DFT results

* MgV2S4 (#12), on the lattice of MgV2Se4: SevenNet-l3i5 (machine-learned potential) lowest optical phonon frequency at Γ (imaginary shown as negative) 99.79 1/cm
* LaWN3 (#26), on the lattice of YWN3: HISS calculated E_gap 2.7 eV [measured: unstrained LaWN3 (R3c): band gap = 1.2 eV (powder)]
* InGa3AsBi3 (Amm2): HSE06 volume per atom 31 Å3/atom
* LiAlS2 (#194): mBEEF directionally averaged hole effective mass (harmonic mean) 0.812 m₀